Computed values

Q: What does r²SCAN give for HfWSi [#62]?
A: The density of states within about 0.4 eV of the Fermi energy is 0.370 states/eV per atom.

Task: estimate the HSE06 result for a (110) slab of PbHfO3 [#12] (7.5 Å slab).
Answer: surface energy σ 0.46 J/m2

Q: What does r²SCAN give for Y2RuNi3Si4 [#115]?
A: The density of states within about 0.4 eV of the Fermi energy is 0.366 states/eV per atom.

Task: estimate the BEEF-vdW result for substitutional Au on the Pt site (Au_{Pt}) in VRuFePt [#47] (1/8 substitution) (remark: doubtful).
Answer: density of states within about 0.4 eV of the Fermi energy 0.913 states/eV per atom, electron spin polarization in an energy window around EF -26.32 %, M_tot per cell 16.41 μB and largest single-site spin moment (m_max) 2.551 μB

Task: estimate the r²SCAN result for Cd3Hg9S10Se2 [#6].
Answer: average bond length from Cd to its 4 closest atoms 2.567 Å and average bond length from Hg to its 4 closest atoms 2.592 Å

Task: estimate the PBEsol result for CaRuCoSi2 [I-4m2].
Answer: bulk elastic modulus 126 GPa

In the lab, undoped MgMoO4 (C2/m) shows a band gap of 4.97 eV (single crystal, optical absorption edge).
Q: What does HSE06 give for substitutional Hf on the Mo site (Hf_{Mo}) in wolframite-type MgMoO4 (1/4 substitution)?
A: The calculated largest energy gap near the Fermi level is 1.933 eV, the calculated energy gap between occupied and unoccupied states is 1.691 eV, the M_tot per cell is 2 μB and the largest single-site spin moment (m_max) is 0.696 μB.

Task: estimate the r²SCAN result for Co3GaAl3 [#166].
Answer: magnetic moment per atom 0.15 Bohr magnetons per atom

Q: What does HSE06 give for Rh4Bi3PS4 [#146]?
A: The ΔHf is -0.61 eV atom⁻¹.

Task: estimate the LDA result for substitutional P on the O site (P_{O}) in antifluorite Li2O (1/16 substitution) (remark: doubtful: it includes the strain energy of another functional's geometry).
Answer: energy of substitution 8.10 eV

Q: What does r2SCAN+D3(BJ) give for a (100) slab of Rh5Ge2Si [#55] (10.7 Å slab)?
A: The surface energy σ is 2.14 J/m2.

Task: estimate the HSE06 result for N substituting for O in Mg3ZnO4 [P-43m] (1 in 16).
Answer: calculated largest energy gap near the Fermi level 1.980 eV, calculated energy gap between occupied and unoccupied states 1.251 eV, M_tot per cell 1 μB and largest single-site spin moment (m_max) 0.558 μB